crystal & symmetry & system & functional & remark & calculated energy band gap [eV] & measured \\
\hline
rhombohedral NbSn2S3Se3 & R3 & at 2 GPa & optB88-vdW & - & 0.0 & - \\
tetragonal MoRh2 & I4/mmm & - & AM05 & - & 0.0 & MoRh2 (ε, hexagonal, P63/mmc): band gap 0 eV (a metal, no gap) \\
tetragonal InAl2 & I4/mmm & - & LDA & - & 0.0 & - \\
In6N4PAs & P3m1 & at 4 GPa & HSE06 & - & 0.0 & - \\
monoclinic C6H4BrNO3 & P21/c & at 2 GPa & r²SCAN+rVV10 & - & 1.5 & - \\
tetragonal NaAlSe2 & I-42d & - & HSE06 & - & 3.7 & - \\
triclinic C14H12Cl6Si2 & P-1 & +1.5% biaxial strain in the (001) plane & HSE06+D3 & - & 5.2 & - \\
hexagonal Zr4O2SbS & P-6m2 & - & r²SCAN+SOC & - & 0.0 & - \\
rhombohedral ScWN3 & R3c & - & HSE06 & - & 2.5 & - \\
monoclinic C4Cl6 & C2/m & at 3 GPa & r²SCAN+D3(BJ) & - & 3.9 & - \\
tetragonal Na2ZnTiTe4 & I-4 & - & B3LYP & - & 2.0 & - \\
WFeNi6 & P4/mmm & at 5 GPa & r2SCAN & - & 0.0 & - \\
orthorhombic WMoS4 & Cmm2 & - & GFN1-xTB (tight binding) & doubtful: it relaxed to a cell whose proportions differ from the given one's by over 8% & 1.4 & WMoS4 (alloy, P63/mmc): band gap 1.4 eV (photoluminescence at ambient conditions) \\
monoclinic CdGaSiN3 & Cc & - & DD-r²SCANH & - & 3.4 & - \\
tetragonal V2Ni2Au & P4/mbm & - & HISS & - & 0.0 & - \\
rhombohedral CuScO2 & - & - & GW (G₀W₀@PBE) & - & 3.5 & optical gap 3.88 eV (3-layer polytype, powder, UV-vis absorption spectra) \\
half-Heusler NbIrGe & F-43m & - & M06 & - & 2.0 & - \\
orthorhombic VSe & Cmcm & -1.5% uniaxial strain along [010] & LDA+U & - & 1.8 & - \\
tetragonal Cu3BiSe4 & I-42m & - & HSE06 & - & 0.0 & - \\
monoclinic Y2FeCoGe4 & C2 & +1.5% biaxial strain in the (001) plane & HISS & - & 0.0 & - \\
cubic Cs2LiRhF6 & Fm-3m & on the lattice of Rb2LiRhF6 & HSE06 & - & 4.5 & - \\
triclinic CuNiPt2 & P-1 & - & HSE06 & - & 0.0 & - \\
trigonal InAl2N2P & P3m1 & - & HSE06 & - & 0.0 & - \\
hexagonal Ni5Si & P-62m & - & vdW-DF3-opt2 & - & 0.0 & - \\
hexagonal Ti4SnSiC2 & P-6m2 & - & vdW-DF-cx & - & 0.0 & - \\
chalcopyrite MgSiAs2 & - & -4.5% biaxial strain in the (100) plane, other dimensions held & r²SCAN0 & - & 2.4 & unstrained MgSiAs2 (I-42d): optical gap 1.83 eV (at an unstated temperature) \\
CsBi4Te6 & C2/m & +2% biaxial strain in the (100) plane & AM05 & - & 0.5 & unstrained CsBi4Te6 (C2/m): band gap 0.1 eV (powder, 295 K, infrared diffuse reflectance) \\
hexagonal CaBi2TiO6 & P-6m2 & on the lattice of CaBi2HfO6 & Hartree-Fock & - & 8.6 & - \\
monoclinic La6Bi3PTe2 & C2/m & - & HSE06 & - & 0.0 & - \\
Ta3NbW2Ag2 & Pmm2 & - & HSE06 & - & 0.0 & - \\
monoclinic Si3C4 & C2/m & on the lattice of Ge3C4 & HSE06 & - & 1.9 & - \\
Mn3Sn2Se2 & R-3m & spins alternating (0001) planes & HSE06 & - & 0.0 & - \\